DFT results

In the lab, In (I4/mmm) shows a = 3.253 Å (tetragonal). According to GGA-PBEsol, bct indium (remark: doubtful: the k-mesh, or the interpolation on it, may be too coarse) has a lattice parameter a of 3.451 Å, a lattice parameter c of 4.284 Å and a mean distance to the closest neighbouring atom of 3.247 Å.
At the PBE+D3(BJ) level, Mo2S2SeTe (space group Pm) shows a lattice parameter a of 5.626 Å, a cell parameter along the b axis of 3.265 Å, a lattice parameter c of 12.86 Å, a theoretical density of 6.503 g/cc, a mean distance to the closest neighbouring atom of 2.474 Å and a ∠(a, c) of the conventional cell of 90.69 °.
At the GGA-PBEsol level, HfTiSi4 (space group Amm2) shows a lattice parameter a of 3.599 Å, a cell parameter along the b axis of 3.581 Å, a lattice parameter c of 13.89 Å, a theoretical density of 6.282 g/cc, a mean distance to the closest neighbouring atom of 2.521 Å and a min. internuclear distance of 2.401 Å.
According to PBE+D3(BJ), a niobium atom occupying a tungsten lattice site (next to 5 S and 1 Se) in W3S5Se (space group Cm) (substituted fraction x = 1/9) has a lattice parameter a of 12.17 Å, a cell parameter along the b axis of 3.203 Å, a lattice parameter c of 9.542 Å, an average distance from the dopant site to its 6 nearest neighbors of 2.466 Å and a volume change per atom of -0.131 %.
At the GGA-PBEsol level, a magnesium atom occupying an arsenic lattice site in BiRu2AsO6 (space group R3) (substituted fraction x = 1/4) shows a lattice parameter a of 5.574 Å, a lattice parameter c of 12.78 Å, an average distance from the dopant site to its 3 nearest neighbors of 2.158 Å and a volume change per atom of -0.719 %.
According to rev-vdW-DF2, CdGe2SiTe5 (space group P3m1) has a lattice parameter a of 4.134 Å and a lattice parameter c of 16.47 Å.
According to GGA-PBEsol, LiBi2 (space group Cmcm) has a lattice parameter a of 4.556 Å, a cell parameter along the b axis of 15.26 Å, a lattice parameter c of 4.611 Å, a theoretical density of 8.804 g/cc, a mean distance to the closest neighbouring atom of 3.224 Å and a min. internuclear distance of 3.174 Å.
According to GGA-PBEsol, an indium atom occupying a chromium lattice site in CuCrO2 (cuprous chromite) (space group C2/m) (substituted fraction x = 1/8) has a lattice parameter a of 5.070 Å, a cell parameter along the b axis of 3.002 Å, a lattice parameter c of 5.963 Å, an average distance from the dopant site to its 6 nearest neighbors of 2.143 Å and a volume change per atom of 3.980 %.
At the GGA-PBEsol level, Ru7Rh3 (space group P-6m2) shows a lattice parameter a of 2.694 Å and a lattice parameter c of 21.33 Å.
According to GGA-PBE, YInB2N4 (space group Cm) has a lattice parameter a of 12.49 Å, a cell parameter along the b axis of 2.880 Å, a lattice parameter c of 6.498 Å, a theoretical density of 4.547 g/cc, a mean distance to the closest neighbouring atom of 1.685 Å and a ∠(a, c) of the conventional cell of 118.4 °.
According to GGA-PBEsol, Cu substituting for Zn (next to 4 S) in MgZn3S3Se (space group R3m) (1 in 12) has a lattice parameter a of 3.869 Å, a lattice parameter c of 38.27 Å, an average distance from the dopant site to its 4 nearest neighbors of 2.305 Å and a volume change per atom of -0.787 %.
At the GGA-PBE level, an aluminum atom occupying a silicon lattice site (next to 4 C) in Si3C2Ge (space group I-4m2) (substituted fraction x = 1/15) shows a lattice parameter a of 3.282 Å, a lattice parameter c of 15.01 Å, an average distance from the dopant site to its 4 nearest neighbors of 2.058 Å and a volume change per atom of 0.800 %.
At the LDA level, Si substituting for Al in B2 RuAl (space group Pm-3m) (1 in 16) shows a lattice parameter a of 2.953 Å, an average distance from the dopant site to its 8 nearest neighbors of 2.508 Å and a volume change per atom of -0.507 %.
At the PBE+D3(BJ) level, Cl substituting for Se (site 2 of 3) in W2SSe3 (space group C2/m) (8.33% Cl) shows a lattice parameter a of 25.84 Å, a cell parameter along the b axis of 3.233 Å, a lattice parameter c of 5.598 Å, an average distance from the dopant site to its 3 nearest neighbors of 2.510 Å and a volume change per atom of -1.064 %.
In the lab, Pt2CdZn (P4/mmm) shows a = 2.9, c = 7.24 Å (diffraction). According to r²SCAN, Pt2CdZn (space group P4/mmm) has a lattice parameter a of 2.924 Å, a lattice parameter c of 7.314 Å, a theoretical density of 15.09 g/cc, a mean distance to the closest neighbouring atom of 2.701 Å and a min. internuclear distance of 2.638 Å.
According to GGA-PBE, Pd3Li3Al2 (space group Pmm2) has a lattice parameter a of 4.256 Å, a cell parameter along the b axis of 5.660 Å and a lattice parameter c of 4.774 Å.
According to PBE+D3(BJ), a bismuth atom occupying an antimony lattice site in SbSI (antimony sulfoiodide) (space group Pnma) (substituted fraction x = 1/8) has a lattice parameter a of 8.430 Å, a cell parameter along the b axis of 4.067 Å, a lattice parameter c of 10.13 Å, an average distance from the dopant site to its 3 nearest neighbors of 2.739 Å and a volume change per atom of 0.456 %.
According to GGA-PBE, Al3In (space group R-3m) (at a (111) biaxial strain of -1.5%) has a lattice parameter a of 5.923 Å and a lattice parameter c of 7.462 Å.
At the PBE+D3(BJ) level, a chlorine atom occupying a selenium lattice site (next to 3 Mo) in NbMoS2Se2 (space group P3m1) (substituted fraction x = 1/8) shows a lattice parameter a of 3.276 Å, a lattice parameter c of 12.15 Å, an average distance from the dopant site to its 3 nearest neighbors of 2.474 Å and a volume change per atom of -1.531 %.
According to GGA-PBE, HgZnSeTe (space group Cm) has a lattice parameter a of 7.573 Å, a cell parameter along the b axis of 4.380 Å, a lattice parameter c of 14.70 Å, a theoretical density of 6.536 g/cc, a mean distance to the closest neighbouring atom of 2.646 Å and an average distance between Se and its 4 nearest neighbours of 2.609 Å.
When KMnF3 (Pm-3m) is measured, a = 4.19 Å (perovskite, cubic or pseudocubic perovskite cell). At the GGA-PBEsol level, cubic perovskite potassium manganese fluoride shows a lattice parameter a of 4.182 Å.
At the GGA-PBE level, TiNi2Al3 (space group P-3m1) shows a lattice parameter a of 2.786 Å, a lattice parameter c of 12.51 Å, a theoretical density of 4.863 g/cc, a mean distance to the closest neighbouring atom of 2.558 Å and a min. internuclear distance of 2.512 Å.
At the GGA-PBE level, an antimony atom occupying a magnesium lattice site in MgZnO2 (space group P3m1) (-1% equibiaxial strain parallel to (0001), Sb doping level 25%) shows a lattice parameter a of 3.267 Å, a lattice parameter c of 5.540 Å, an average distance from the dopant site to its 4 nearest neighbors of 2.260 Å and a volume change per atom of 5.310 %.
At the GGA-PBE level, Sr2PbTiO6 (space group P4mm) shows a lattice parameter a of 3.920 Å and a lattice parameter c of 9.840 Å.